First-principles data

Within GFN1-xTB (tight binding), Co$_3$Si (P6$_3$/mmc) (under uniaxial strain of +2.4% in the [0001] direction) is found to have a total energy per atom referenced to zero strain of 6.287 meV per atom and a tension-positive uniaxial stress of 6.905 GPa.
Ag$_2$RhO$_2$F (P$\bar{3}$m1) was studied in SevenNet-0 (machine-learned potential), where its ΔH$_f$ equals -0.7 eV/atom.
AlB$_3$N$_4$ (P$\bar{4}$m2) (+1.2% isotropic strain within the (001) plane) was studied in SG4, where its atomic volume equals 7 Å3/atom.
Within SCAN, Ti$_3$Bi (P6$_3$/mmc) is found to have an electronic DOS in a window of about ±0.4 eV centered on the Fermi energy of 1.282 states/eV per atom.
SrZrN$_2$ (R$\bar{3}$m) (+2.4% isotropic strain within the (0001) plane) was studied in WC, where its calculated smallest valence-to-conduction band gap at the same k-point equals 0.751 eV.
Within r2SCAN+D3(BJ), BaCaW2S8 (I-4) is found to have a harmonic mean of the directional hole effective masses of 1.506 m_0 and a highest Γ-point phonon frequency of the simulation cell of 486.4 cm⁻¹.
Sr2CrO2Cl2 (I4/mmm) was studied in PBEsol+SOC (remark: not the ground state), where its net spin moment equals 0.6 Bohr magnetons per atom.
Heusler MnRh2Sn (Fm-3m) was studied in SevenNet-0 (machine-learned potential) (remark: without LO-TO splitting), where its top zone-centre optical mode equals 171 cm⁻¹.
Within r2SCAN, ordered LaRuSi$_{0.5}$Ge$_{0.5}$ (Imma) is found to have a density ρ of 7.330 g/cc, an average distance from each atom to its closest neighbor of 2.659 Å, a unit-cell edge length a of 6.067 Å, a unit-cell parameter b of 6.071 Å, a c of 14.29 Å and an average distance between Ge and its 4 nearest neighbours of 2.518 Å.
ScSbO4 (C2/m) was studied in r2SCANh+SOC, where its calculated VBM–CBM gap equals 4.5 eV.
Within PBEsol, ordered Hf$_3$Ta$_{0.5}$Nb$_{0.5}$Al$_2$ (C2/m) is found to have a ΔH$_f$ of -0.3 eV/atom.
Ta$_2$PtPd (Amm2) was studied in PBEsol+DMFT, where its largest paramagnetic-state d-shell local moment at long times equals 0.000 μB, its maximum equal-time d-shell moment equals 0.837 μB and its quasiparticle mass enhancement factor m*/m$_b$ equals 1.005.
Within PET-MAD-S 1.6 (machine-learned potential), LaCuSn (P63mc) (remark: doubtful: it relaxed to a cell whose proportions differ from the given one's by over 8%) is found to have a G$_{Hill}$ of 32.98 GPa, a Young's modulus E in the Hill approximation of 84.64 GPa, a second-order elastic constant C$_{11}$ of 119.4 GPa, a second-order elastic constant C$_{12}$ of 46.93 GPa, a second-order elastic constant C$_{13}$ of 45.69 GPa and a second-order elastic constant C$_{33}$ of 80.97 GPa.
In experiments on In6WO12 (R-3), the volume is 12.19 Å³/atom (diffraction). Within SevenNet-0 (machine-learned potential), In$_6$WO$_{12}$ (R$\bar{3}$) is found to have an atomic volume of 13 Å3/atom.
As measured, LiGaTe2 (chalcopyrite, I-42d) has a band gap of 2.41 eV (single crystal, 298 K). Within HSE03, LiGaTe$_2$ (lithium gallium telluride) (P3m1) is found to have a calculated smallest valence-to-conduction band gap at the same k-point of 0.835 eV.
Within PBEsol, ordered InP$_{0.4}$Sb$_{0.6}$ (R3m) is found to have a lowest zone-centre optic mode frequency (negative when imaginary) of 26.01 cm⁻¹ and a lattice contribution to the thermal conductivity normal to the c axis at 300 K of 8.683 W m-1 K-1.
In experiments on unstrained CdAs2 (tetragonal, I4122), a = 7.95, c = 4.68 Å and the density is 5.64 g/cm³. CdAs2 (I4122) (-0.8% uniaxial strain along [110]) was studied in r2SCAN, where its unit-cell edge length a equals 8.019 Å, its c equals 4.726 Å, its density ρ equals 5.733 g/cc, its average distance from each atom to its closest neighbor equals 2.535 Å, its shortest Cd–X distance (X in the first shell) equals 2.717 Å and its longest Cd–neighbour distance in the first coordination sphere equals 2.724 Å.
LaTiPt$_2$Zn (I$\bar{4}$m2) was studied in HSE06, where its electronic DOS in a window of about ±0.2 eV centered on the Fermi energy equals 0.737 states/eV per atom.
Within PBEsol, NiAs-type NbS (P63/mmc) (remark: without LO-TO splitting) is found to have a top zone-centre optical mode of 398 cm⁻¹.
Y$_6$NbSe$_{12}$ (R$\bar{3}$) was studied in PBEsol, where its lowest zone-centre optic mode frequency (negative when imaginary) equals -58.56 cm⁻¹.
In2Ga3As4P (I-4m2) was studied in PBEsol, where its Debye characteristic temperature from elastic data equals 299.9 K.
LiRuF6 (P312) (+1.2% biaxial strain in the (0001) plane) was studied in PBEsol, where its lowest zone-centre optic mode frequency (negative when imaginary) equals 114.1 cm⁻¹.
BeZn$_3$S$_2$Se$_2$ (Pm) was studied in PET-MAD-S 1.6 (machine-learned potential), where its G$_{Hill}$ equals 35.70 GPa, its Young's modulus E in the Hill approximation equals 91.72 GPa, its Poisson's ratio from the Hill-averaged bulk and shear moduli equals 0.284, its longitudinal sound velocity v$_l$ (polycrystalline) equals 5.139 km/s, its polycrystalline shear wave velocity equals 2.821 km/s and its Debye characteristic temperature from elastic data equals 346.3 K.
Sc$_2$N (I4$_1$/amd) was studied in PBEsol, where its bulk resistivity at room temperature equals 75 μΩ cm.